When L12 Fe3Pt [Pm-3m] is calculated with LDA, the magnetic moment per atom is 2.05 μB per atom. In experiments on it, the saturation moment per atom is 2.2 μB (Cu3Au (L1_2) type, ordered, extrapolated to 0 K, magnetization).
When F2Fe2OSe2Sr2 [I4/mmm, No. 139] is calculated with HSE06, the magnetic moment per atom is 0.89 μB per atom.
When a nanosheet of HfSe6TiV [Cm, No. 8] (1L nanosheet) is calculated with r²SCAN+SOC, the magnetic moment per atom is 0.15 μB per atom.
When Cr2MoN4Nb2W3 [I4mm, No. 107] is calculated with PBEsol, the magnetic moment per atom is 0.26 μB per atom.
When Mn2BrI5 [Amm2] is calculated with vdW-DF-cx, the magnetic moment per atom is 1.00 μB per atom.
When a (100) slab of CrRu3 [Imm2, No. 44] (6.7-Å-thick slab) is calculated with r2SCAN (remark: doubtful), the magnetic moment per atom is 0.30 μB per atom.
When a (10-10) slab of CoFeSi [P-62m, No. 189] (20.3-Å-thick slab) is calculated with HSE06, the magnetic moment per atom is 1.23 μB per atom.
We ran r2SCAN on FeMnNi7Pt2 [Cm, No. 8] and found that its magnetic moment per atom is 1.15 μB per atom.
When a (010) slab of MnNaO4Rb2 [P2_1/m, No. 11] (11.9-Å-thick slab) is calculated with PBEsol, the magnetic moment per atom is 0.25 μB per atom.
We ran HSE06 on CuGdO4Y [Cmcm, No. 63] and found that its magnetic moment per atom is 1.00 μB per atom.
We ran HSE06 on a (110) slab of Al3Mn2Ni [P4/mmm, No. 123] (7.8-Å-thick slab) and found that its magnetic moment per atom is 1.21 μB per atom.
We ran PBEsol on the (11-20) surface of MnCoGe [P63/mmc] (8.0 Å film) and found that its magnetic moment per atom is 1.11 μB per atom.
We ran PBEsol on a (010) slab of CoCu4Pt2 [Immm, No. 71] (5.4-Å-thick slab) and found that its magnetic moment per atom is 0.32 μB per atom.
We ran r2SCAN on a (110) slab of CoIr3Si2 [Pmc2_1, No. 26] (6.9-Å-thick slab) and found that its magnetic moment per atom is 0.30 μB per atom.
When a (100) slab of CuF6NiSr [C2, No. 5] (8.1-Å-thick slab) is calculated with PBEsol, the magnetic moment per atom is 0.33 μB per atom.
We ran SOGGA on AlMn3 [Pm-3m, No. 221] and found that its magnetic moment per atom is 1.14 μB per atom.
We ran HISS on La2NiTiO6 [R-3] (remark: not the ground state) and found that its magnetic moment per atom is 0.20 μB per atom.
When Cu2GeNiS4 [Fmm2, No. 42] is calculated with HSE06 (remark: doubtful), the magnetic moment per atom is 0.25 μB per atom.
We ran HSE06 on the (100) surface of FeAsO4 [Pmn21] (11.6 Å film) (remark: not the ground state) and found that its magnetic moment per atom is 0.83 μB per atom.
When PSU [P4/nmm, No. 129] is calculated with HSE06, the magnetic moment per atom is 0.71 μB per atom. Measurements on it find a saturation moment per atom of 0.3467 μB (5 K, spontaneous moment from easy-axis magnetisation).
When a (010) slab of Nb2Se4V [C2/m, No. 12] (6.9-Å-thick slab) is calculated with HSE06 (remark: not the ground state), the magnetic moment per atom is 0.43 μB per atom.
We ran LDA on Mo2ReS9TeW2 [Cm, No. 8] and found that its magnetic moment per atom is 0.00 μB per atom.
We ran PBEsol on a (110) slab of CoFe2MnNi2 [P4/mmm, No. 123] (3.4-Å-thick slab) and found that its magnetic moment per atom is 2.06 μB per atom.
We ran HSEsol on a (010) slab of Co6CuNi3 [Amm2, No. 38] (12.3-Å-thick slab) and found that its magnetic moment per atom is 1.43 μB per atom.
When a (100) slab of CCrNTi [P4mm, No. 99] (10.3-Å-thick slab) is calculated with PBEsol, the magnetic moment per atom is 0.27 μB per atom.
When Co4Ni [Immm, No. 71] is calculated with LDA (VWN), the magnetic moment per atom is 1.38 μB per atom.
When Rh3Co4 [R-3m] is calculated with r²SCAN+rVV10, the magnetic moment per atom is 1.41 μB per atom.
We ran rMS-RPBEl on a (110) slab of IrMnTaTi [F-43m, No. 216] (6.5-Å-thick slab) (remark: doubtful) and found that its magnetic moment per atom is 0.23 μB per atom.
We ran HSE06 on Er2Mg [I4/mmm, No. 139] and found that its magnetic moment per atom is 1.72 μB per atom.
We ran r2SCAN on the (110) surface of CrIrCo2 [Cmcm] (8.8 Å film) (remark: doubtful) and found that its magnetic moment per atom is 0.98 μB per atom.
We ran r2SCAN on LiMnPt2Sn2 [P-4m2, No. 115] and found that its magnetic moment per atom is 0.67 μB per atom.
We ran HISS on a (100)-cut slab of Fe2Ni5Pt2 (thickness ≈ 12 Å, indices referred to the ordered cell) and found that its magnetic moment per atom is 1.29 μB per atom.